DFT results

compound & symmetry & case & observed & method & remark & result \\
\hline
tetragonal Pb$_2$TiVO$_6$ & P4/mmm & - & - & HSEsol & - & highest spin moment of any atom 1.115 μ_B \\
indium nitride & - & (0001) biaxial strain, ε = +1% & unstrained InN (hexagonal, P63mc): density = 6.88 g/cm³ (298 K); unstrained InN (wurtzite, P63mc): a = 3.545, c = 5.703 Å (298 K) & DFT-PBE & - & lattice parameter a 3.609 angstrom; cell length c 5.734 angstrom; mass per unit volume 6.617 g cm⁻³; avg. NN distance r$_{NN}$ 2.190 angstrom; minimum distance from N to its nearest neighbors 2.190 angstrom; longest N bond length in the first coordination shell 2.192 angstrom \\
rhombohedral ordered RuGe$_{0.75}$Si$_{0.25}$ & R3 & ε$_{biax}$ = -2.25% in the (0001) plane, all other strains zero & - & rev-vdW-DF2 & doubtful: the gap is so narrow that the bands may be crossed or inverted & calculated minimum direct band gap 0.256 eV \\
delta′-niobium nitride & P6$_3$/mmc & - & - & DFT-PBEsol & - & lowest ω$_{opt}$(Γ) (< 0 if imaginary) 177.9 1/cm \\
monoclinic CdPbSi$_2$O$_7$ & C2 & - & - & revPBE & - & formation energy per atom -1.70 eV atom⁻¹ \\
body-centered tetragonal indium & - & - & - & r2SCAN+SOC & - & mean density of states in a window of roughly ±0.2 eV centred on E$_F$ 0.410 states/eV per atom; mean Fermi velocity ⟨v$_F$⟩ 15.88 10⁵ m/s \\
rock-salt NaF & Fm-3m & - & volume = 12.49 Å³/atom (341 K, diffraction) & rSCAN & - & cell volume per atom 12.0 A^3/atom \\
orthorhombic Mg$_2$ZnSe$_2$Te & Immm & - & - & PET-OMat-S (machine-learned potential) & - & lowest ω$_{opt}$(Γ) (< 0 if imaginary) -57.51 1/cm \\
Sr6Cr2Rh3O15 & R32 & - & - & PBE+U & - & magnetic moment per atom 0.12 Bohr magnetons per atom \\
NaCl-type scandium antimonide & - & - & a = 5.86 Å (rock-salt) & DFT-PBE & - & mass per unit volume 5.451 g cm⁻³; avg. NN distance r$_{NN}$ 2.939 angstrom; lattice parameter a 5.878 angstrom; mean distance d$_{avg}$ of the 6 nearest atoms from the Sb site 2.939 angstrom \\
NbMoS3Se & P3m1 & +2.4% biaxial strain in the (10-10) plane & - & rev-vdW-DF2 & - & cell length c 12.62 angstrom; mass per unit volume 5.063 g cm⁻³; avg. NN distance r$_{NN}$ 2.460 angstrom; minimum distance from Se to its nearest neighbors 2.537 angstrom; longest Se bond length in the first coordination shell 2.559 angstrom; strain perpendicular to the (10$\bar{1}$0) plane -0.842 % \\
orthorhombic titanium aluminide & Pnma & - & - & DFT-PBE & - & mean density of states in a window of roughly ±0.4 eV centred on E$_F$ 0.719 states/eV per atom \\